First-principles data

* BaMn2Sb2 (I4/mmm, tetragonal): HSE06 hybrid DFT calculated band gap 0.84 eV; vs observed: band gap 0.41 eV (tetragonal ThCr2Si2-type, four-probe electrical resistivity)
* Al2PtRh2 (P4/mmm, tetragonal): r2SCAN meta-GGA (remark: the magnetic order is undecided) largest atomic moment 0.78 μB, magnetisation 0.08 T, size of the spin polarisation at Fermi level 45 %, lead of parallel spins over the best other order -1 meV per magnetic atom
* Bi2O2Se (P-3m1, trigonal): r2SCAN+D4 volume 19.2 Å³ per atom; vs observed: Bi2O2Se (I4/mmm): volume 18.49 Å³/atom (diffraction)
* CdF7TlZr (Cmcm, orthorhombic): r2SCAN meta-GGA formation energy -3.19 eV per atom
* AsFeO4 (I41md, tetragonal): a learned potential, on a structure that the potential relaxed and DFT didn't volume by a learned potential, on a structure that it relaxed and DFT didn't 9.61 Å³ per atom, formation energy by a learned potential, on a structure that it relaxed and DFT didn't -1.531 eV per atom, energy above rivals by a learned potential, on a structure that it relaxed and DFT didn't 52 meV per atom; vs observed: AsFeO4 (P21/c): volume 12.36 Å³/atom (diffraction), formation enthalpy -899 kJ/mol (298.15 K, calorimetry)
* KGaSn2Se6 (P1): r2SCAN+rVV10 formation energy -0.69 eV per atom
* CuMnRbS2 (I-4m2, tetragonal): r2SCAN meta-GGA calculated band gap 2.07 eV
* Rb2TaTe6Ti (P-3m1, trigonal): r2SCAN meta-GGA formation energy -0.80 eV per atom
* Cl2Co2O (Fddd, orthorhombic): r2SCAN+U+rVV10 formation energy -1.03 eV per atom
* CrF6KPt (F-43m, cubic): r2SCAN+U calculated least direct gap 2.37 eV
* CrHN2Th (P42/mnm, tetragonal): r2SCAN+rVV10 density 9.31 g/cm³, energy above competing phases 118 meV/atom, cohesive energy 5.56 eV/atom, states at Fermi level 0.25 per eV per atom
* NaO6OsRb2 (Imm2, orthorhombic): r2SCAN meta-GGA volume 15.4 Å³ per atom
* GaMn2NTi (P4/mmm, tetragonal): r2SCAN meta-GGA calculated band gap 0.00 eV
* Br6MnNiRb2 (I4/m, tetragonal): r2SCAN+U+rVV10 calculated least direct gap 1.96 eV
* Co3CrLiO5 (C2, monoclinic): r2SCAN+U calculated least direct gap 2.64 eV
* F8Fe3 (P-1, triclinic): r2SCAN+U largest atomic moment 4.05 μB, magnetisation 0.33 T, lead of parallel spins over the best other order -73 meV per magnetic atom
* HfLuO6Sb (P2/c, monoclinic): an optimally tuned hybrid with spin-orbit coupling calculated band gap 5.89 eV
* Ba5PbGe2 (I4/mcm): r2SCAN meta-GGA volume 40.6 Å³ per atom
* ReTeTh2 (P63/mmc, hexagonal): DFT (PBE) formation energy -0.43 eV per atom
* A-site-ordered perovskite CdCu3Mn4O12: a Pourbaix diagram (r2SCAN, with tabulated energies of ions and oxides) largest share of its atoms other than O and H that dissolve or leave as gas at pH 14 from 0.6 to 1.5 V 100 %, volume of the solids with oxygen that it turns into where it is least stable at pH 14 from 0.6 to 1.5 V, over its own 0.0, largest driving force to decompose in water at pH 14 from 0.6 to 1.5 V 0.14 eV per atom
* Be2N3Re (P63/mmc, hexagonal): HSE06 hybrid DFT calculated least direct gap 2.47 eV
* PtGa2WO6 (Cmmm): r2SCAN meta-GGA density 9.87 g/cm³, energy above competing phases 394 meV/atom, cohesive energy 5.21 eV/atom, states at Fermi level 0.21 per eV per atom
* CuKMnSe2 (I-4m2, tetragonal): r2SCAN meta-GGA density 4.58 g/cm³, energy above competing phases -17 meV/atom, cohesive energy 3.56 eV/atom
* FLi (Amm2, orthorhombic): r2SCAN meta-GGA magnetic moment 0.00 μB per atom
* ilmenite-type NaNbO3 (R-3, rhombohedral): HSE06 hybrid DFT calculated least direct gap 5.77 eV, density 4.23 g/cm³, energy above competing phases -61 meV/atom; vs observed: NaNbO3 (Pbcm): smallest direct gap 4.45 eV (295 K, spectroscopic ellipsometry); NaNbO3 (orthorhombic, Pbcm): density 4.55 g/cm³
* Al3Zr5 (I4/mcm, tetragonal): DFT (PBE) largest atomic moment 0.19 μB, magnetisation 0.10 T, size of the spin polarisation at Fermi level 14 %, lead of parallel spins over the best other order 0.0 meV per magnetic atom
* As2F10Mn3Sr5 (Cm, monoclinic): r2SCAN+U volume 17.4 Å³ per atom
* Ni(OH)2 (Cm): r2SCAN+U+rVV10 magnetic moment 0.00 μB per atom
* ScRhIrSi2 (P4/nmm): r2SCAN meta-GGA volume 15.5 Å³ per atom
* NbNiPt (Ama2, orthorhombic), non-spin-polarized: r2SCAN meta-GGA calculated band gap 0.00 eV
* InIr2Nb2Sb (I-42d, tetragonal): DFT (PBE) volume 20.2 Å³ per atom
* Fe2Li3O5 (C2/m, monoclinic): r2SCAN+U largest atomic moment 3.66 μB, magnetisation 0.00 T, lead of parallel spins over the best other order -96 meV per magnetic atom